First-principles data

GGA-PBE predicts that ordered ReW$_{0.5}$Mo$_{0.5}$O$_6$ (space group P4mm) (remark: doubtful: the cell and its end members may not have kept one structure) has a mixing energy relative to W$_3$MoO$_{12}$ and Re$_3$MoO$_{12}$ in the P4mm structure of 7.559 meV/atom.
GGA-PBEsol gives the (010) surface plane of ordered Hf$_{0.5}$Zr$_{0.5}$O$_2$ (space group Pmmn) (7.2 Å thick layer) an ionization energy of 6.0 eV.
GGA-PBE predicts that the (100) surface plane of PdNiSi$_2$ (space group P2$_1$) (4.5 Å thick layer) has an average DOS within approximately ±0.2 eV of the Fermi level of 0.439 states/eV per atom.
LDA predicts that the (100) surface of Au (space group I4/mmm) (15.2 Å film) has an average DOS within approximately ±0.2 eV of the Fermi level of 0.314 states/eV per atom.
r²SCAN+rVV10 predicts that the (010) surface plane of Cd$_2$HgSTe$_2$ (space group Imm2) (6.7 Å thick layer) has an ionization energy of 5.4 eV.
GGA-PBE predicts that a sheet of BiSb3Se2S4 has an electron affinity (EA) of 5.1 eV.
LAK gives a neutral Li interstitial in Ge3Si (space group R-3m) (32-atom cell, Ge-rich) (remark: doubtful: it includes the strain energy of another functional's geometry) a defect formation enthalpy ΔH$_f$ of 0.9 eV.
LDA gives the (100) surface plane of TiNiGe$_2$ (space group Pmn2$_1$) (9.7 Å thick layer) (remark: doubtful: it includes the strain energy of another functional's geometry) a surface energy per unit area of 1.5 J/m².
GFN1-xTB (tight binding) gives ordered Mo$_{0.75}$W$_{0.25}$Se$_3$ (space group P4) a harmonic mean of the directional hole effective masses of 0.710 m_e, an arithmetic mean of the Voigt and Reuss shear moduli of 11.10 GPa, an aggregate Young's modulus Y (VRH) of 30.37 GPa, a highest Γ-point phonon frequency of the simulation cell of 399.4 cm⁻¹ and a ν$_{VRH}$ of 0.369.
LDA predicts that a 2D slab of ZrMoS$_4$ (space group Pmmn) (thickness of 2 layers) has an average DOS within approximately ±0.2 eV of the Fermi level of 0.624 states/eV per atom.
r²SCAN+D3(BJ)-ATM gives Zn$_7$InS$_8$ (space group Cm) (near configuration) (remark: doubtful) a pair interaction energy E$_{int}$ (negative values indicate attraction) of -0.589 eV.
GGA-PBE predicts that the (100) surface of Co2NiSi6 (space group I4/mmm) (5.7 Å film) has an average DOS within approximately ±0.2 eV of the Fermi level of 0.492 states/eV per atom.
r²SCAN gives ordered LiMg$_{0.75}$Hg$_{0.25}$ (space group Im$\bar{3}$m) an average DOS within approximately ±0.4 eV of the Fermi level of 0.364 states/eV per atom and a mixing energy relative to LiHg and LiMg in the Pm$\bar{3}$m structure of -1.039 meV/atom.
HSE gives the (11$\bar{2}$0) surface plane of Mg$_3$P$_2$ (trimagnesium diphosphide) (space group P$\bar{3}$m1) (12.4 Å thick layer) a calculated band gap E$_g$ of 1.6 eV. Experimentally, bulk Mg3P2 (Ia-3) has a band gap of 1.6 eV (approximate value).
r²SCAN predicts that SnSSe (space group Imma) has an a-axis lattice constant of 7.471 angstrom, a lattice parameter b of 7.690 angstrom and a lattice parameter c of 10.62 angstrom.
r²SCAN predicts that In substituting for Sn in ordered Sn$_{0.5}$Si$_{0.5}$O$_2$ (space group P$\bar{4}$2$_1$m) (1 out of 4) (remark: doubtful) has a net magnetic moment of the simulation cell (spin only) of 0.966 μB.
GGA-PBE gives half-Heusler lanthanum platinum bismuthide (space group F$\bar{4}$3m) an a-axis lattice constant of 6.969 angstrom. When it is measured, a = 6.83 Å.
LDA predicts that a neutral Ta vacancy (site 1 of 2) in Ta3NbS8 (space group Cm) (24-atom cell, from the pure elements) (remark: doubtful: it includes the strain energy of another functional's geometry) has a defect formation enthalpy ΔH$_f$ of 5.9 eV.
MACE-MPA-0 (machine-learned potential) gives the (11$\bar{2}$0) surface plane of HfMoC (space group P3m1) (6.3 Å thick layer) a surface energy per unit area of 2.5 J/m².
GGA-PBEsol gives the (001) surface plane of fcc palladium (3.9 Å thick layer) an E$_{vac}$ − E$_F$ of 5.2 eV. When Pd (fcc, Fm-3m) is measured, the work function is 5.12 eV.
GGA-PBEsol predicts that HfZrTiN$_3$ (space group P3m1) has an average DOS within approximately ±0.4 eV of the Fermi level of 0.340 states/eV per atom.
GGA-PBE gives Ti2FeCo2Ga (space group Cmcm) a crystal density of 7.179 g/cm3, a mean nearest-neighbour distance of 2.464 angstrom, an a-axis lattice constant of 4.896 angstrom, a lattice parameter b of 8.285 angstrom, a lattice parameter c of 7.737 angstrom and a mean Fe–neighbor distance (12 nearest neighbors) of 2.613 angstrom.
r²SCAN predicts that a film, in (10$\bar{1}$0) orientation, of AgTiGe (≈12-Å-thick layer with the outermost Ag substituted by Zn, indices in the ordered crystal's lattice basis) has an average DOS within approximately ±0.2 eV of the Fermi level of 0.497 states/eV per atom, a degree of spin polarisation around E$_F$ of 43.94 % and a largest on-site spin moment of 0.674 μB.
GGA-PBEsol gives the (010) surface plane of CrB-type ZrNi (9.9 Å thick layer) a mean nearest-neighbour distance of 2.602 angstrom, a height difference between the highest and lowest nuclei in the film of 7.556 angstrom and a shortest nearest-neighbor distance of 2.561 angstrom.
LDA predicts that the (010) surface plane of Mn$_3$S$_2$Se (space group Immm) (9.8 Å thick layer) has a total magnetic moment per atom of 1.8 μB per atom.
revPBE gives the (0001) surface plane of Li$_3$Ga$_2$ (space group R$\bar{3}$m) (18.4 Å thick layer) a surface energy per unit area of 1.6 J/m².
GGA-PBEsol predicts that TiZrCN (space group P4mm) has an average DOS within approximately ±0.4 eV of the Fermi level of 0.265 states/eV per atom.
BLYP predicts that Hf substituting for W in ordered W$_{0.5}$Mo$_{0.5}$N (space group P$\bar{3}$m1) (1 out of 9) has an average DOS within approximately ±0.4 eV of the Fermi level of 0.433 states/eV per atom.
r²SCAN+rVV10 gives Na$_2$BaMgPNO$_8$ (space group P3) (remark: doubtful: it includes the strain energy of another functional's geometry) a mixing energy relative to Na$_2$BaMgP$_2$O$_8$ and Na$_2$BaMgN$_2$O$_8$ in the P$\bar{3}$ structure of 5.052 meV/atom.
GGA-PBEsol gives the (100) surface plane of RhCo (space group C2/m) (8.3 Å thick layer) a surface energy per unit area of 2.4 J/m².
PET-OMAD-S (machine-learned potential) predicts that the (010) surface plane of Ba$_2$LaNbO$_6$ (space group C2/m) (9.1 Å thick layer) has a surface energy per unit area of 1.0 J/m².
PET-OMat-S (machine-learned potential) gives PdNiGe (space group Pmn21) a wavenumber of the lowest-lying optical phonon at the Brillouin zone centre (negative if imaginary) of 53.96 cm⁻¹.